DFT results

Calculations on WSnSe4 (P-6m2) with PBE+D3(BJ) yield a product of resistivity and electron mean free path along the c direction of 268.4 10⁻¹⁶ Ω m².
With rev-vdW-DF2, we obtain for MgCdGe2O4 (P4mm) a volume per atom of 13 Å³ per atom.
Calculations on GaAl2Sb3 (P3m1) (uniaxially strained by +2.4% along [0001], zero transverse strain) with DFT-PBE (remark: without LO-TO splitting) yield a highest optical phonon frequency at Γ of 301 cm^-1.
Calculations on TaNb5N6 (P-6m2) (-1.2% (0001) biaxial strain) with MACE-MPA-0 (machine-learned potential) yield a volume per atom of 11 Å³ per atom.
Calculations on NaLaZr2O6 (Cm) with DFT-r2SCAN (remark: doubtful) yield an electron effective mass m* of 0.75 m_0.
Calculations on indium sulfide (In2S3) (R-3c) with DFT (LDA) yield a mass density of 5.038 g/cm^3, a nearest-neighbor distance averaged over all atoms of 2.538 angstrom, a unit-cell edge length a of 6.527 angstrom, a unit-cell edge length c of 17.47 angstrom and a shortest interatomic distance involving In of 2.538 angstrom. In experiments on it, a = 6.561, c = 17.57 Å (diffraction). In experiments on In2S3 (I41/amd), the density is 4.63 g/cm³.
Calculations on In3Al3P2As4 (Cm) (-0.8% (010) biaxial strain) with PBEsol+D3 yield a hole effective mass (harmonic mean over directions) of 0.189 m_0.
With DFT-PBE, we obtain for GeSb2Se4 (I-4m2) (pressurized to 1 GPa) a volume per atom of 27 Å³ per atom.
With DFT-PBEsol, we obtain for Ta5VN6 (P-62m) a volume per atom of 11 Å³ per atom.
Calculations on In3GaSe4 (I-42m) (ε_biax = +1% in the (001) plane, all other strains zero) with CHGNet 0.3.0 (machine-learned potential) yield a softest optical mode frequency at q = 0 (negative if unstable) of -64.68 cm^-1.
With DFT-HSE06, we obtain for Cs2AgTiF6 (Fm-3m) (pressurized to 3 GPa) a magnetic moment per atom of 0.1 μB/atom.
With revPBE, we obtain for Hf2Zr3NbN6 (P3m1) (+3.6% shear strain between [1-100] and [0001]) a density of states N(E) averaged over approximately E_F ± 0.4 eV of 0.281 states/eV per atom.
With DFT-PBEsol, we obtain for cubic GeTiO3 (remark: without LO-TO splitting) a highest optical phonon frequency at Γ of 584 cm^-1.
Calculations on Tl2Sn2H5Br (P4/mmm) (at 1 GPa) with r2SCAN+rVV10 yield a computed VBM–CBM gap of 0.0 eV.
Calculations on 1T-NbTe2 (P-3m1) (+3% biaxial strain in the (0001) plane, other dimensions held) with PBE+D3(BJ) (remark: without LO-TO splitting) yield a highest optical phonon frequency at Γ of 246 cm^-1. Experiment gives unstrained NbTe2 (monoclinic distorted 1T, C2/m) a highest zone-centre phonon of 254.1 cm⁻¹ (Raman spectroscopy).
Calculations on Sn2Ge2SeTe3 (Cm) with PET-MAD-S 1.6 (machine-learned potential) yield a softest optical mode frequency at q = 0 (negative if unstable) of 46.31 cm^-1.
Calculations on LaVTaO6 (P312) with DFT-PBEsol yield a density of states N(E) averaged over approximately E_F ± 0.2 eV of 0.726 states/eV per atom, a spin polarization ratio near the Fermi energy of 100 % and a maximum site-projected spin moment of 0.795 μ_B.
Calculations on K2SnGeCl6 (Pm) (+0.75% (100) biaxial strain) with LAK yield a volume per atom of 30 Å³ per atom.
Calculations on Zr2SiGe (Pmmm) with DFT-r2SCAN yield a density of states N(E) averaged over approximately E_F ± 0.2 eV of 0.355 states/eV per atom and an average band velocity magnitude at E_F of 4.772 10⁵ m/s.
Calculations on Sr2ScTaO6 (P4/mmm) with MACE-MPA-0 (machine-learned potential) yield a heat of formation of -3.3 eV per atom.
With DFT-r2SCAN, we obtain for Sr2ZrLaO6 (Fm-3m) a volume per atom of 16 Å³ per atom.
With DFT-r2SCAN, we obtain for Al2GaN3 (P3m1) a single-crystal elastic constant C33 of 398.7 GPa, a single-crystal elastic constant C44 of 111.4 GPa, a Voigt-Reuss-Hill Poisson ratio ν_VRH of 0.247, a Vickers hardness H_V from an empirical formula of 18.98 GPa, a longitudinal wave speed c_L in a polycrystal of 9.357 km/s and a S-wave velocity of the polycrystalline material of 5.423 km/s.
With DFT (LDA), we obtain for InBN2 (Cm) (+1% uniaxial strain along [010]) a volume per atom of 11 Å³ per atom.
With DFT-PBE, we obtain for zirconium germanate (ZrGeO4) (I-4m2) (+4.5% (110) biaxial strain) a ΔE vs. the undeformed cell of 31.36 meV per atom and an average of the two in-plane principal stresses (tension taken as positive) of 8.412 GPa.
Calculations on YAlN2 (Ima2) with HSE06@PBE yield a computed VBM–CBM gap of 2.6 eV.
Calculations on SmPd2Al2 (I4/mmm) (at the lattice parameters of SmPd2Ga2) with DFT-PBEsol yield a density of states N(E) averaged over approximately E_F ± 0.2 eV of 2.327 states/eV per atom, a spin polarization ratio near the Fermi energy of 70.89 % and a maximum site-projected spin moment of 5.598 μ_B.
With DFT-PBEsol, we obtain for NbMoN2 (P3m1) (pressurized to 12 GPa) a unit-cell edge length a of 3.012 angstrom, a unit-cell edge length c of 5.968 angstrom, a mass density of 7.682 g/cm^3, a nearest-neighbor distance averaged over all atoms of 1.933 angstrom, a shortest N–neighbor distance in the first coordination shell of 1.912 angstrom and a longest N bond length in the first coordination shell of 2.045 angstrom.
With DFT-r2SCAN, we obtain for TaSiC2 (R3m) a single-crystal elastic constant C13 of 105.9 GPa, a single-crystal elastic constant C33 of 403.4 GPa, a single-crystal elastic constant C44 of 62.43 GPa, a Voigt-Reuss-Hill Poisson ratio ν_VRH of 0.286, a longitudinal wave speed c_L in a polycrystal of 6.669 km/s and a S-wave velocity of the polycrystalline material of 3.652 km/s.
With PBE+D3(BJ), we obtain for 2H-gallium(II) sulfide (+2% (0001) biaxial strain) a unit-cell edge length a of 3.678 angstrom, a unit-cell edge length c of 15.28 angstrom, a mass density of 3.776 g/cm^3, a nearest-neighbor distance averaged over all atoms of 2.375 angstrom, a shortest Ga–neighbor distance in the first coordination shell of 2.375 angstrom and a longest Ga bond length in the first coordination shell of 2.457 angstrom. In the lab, unstrained GaS (GaS type, P63/mmc) shows a = 3.587 Å. In the lab, unstrained GaS (P63/mmc) shows a density of 3.86 g/cm³ (298 K).
Calculations on Mg3Y16Ni4Al (R3m) with DFT-PBE yield a heat of formation of -0.2 eV per atom.
Calculations on Hf3WO8 (Amm2) with DFT-PBE yield a heat of formation of -2.9 eV per atom.
With CHGNet 0.3.0 (machine-learned potential), we obtain for zinc metaphosphate (ZnP2O6) (Cc) (uniaxially strained by +2% along [100], zero transverse strain) a ΔE vs. the undeformed cell of 1.140 meV per atom and a uniaxial stress (+ tensile, − compressive) of 1.268 GPa.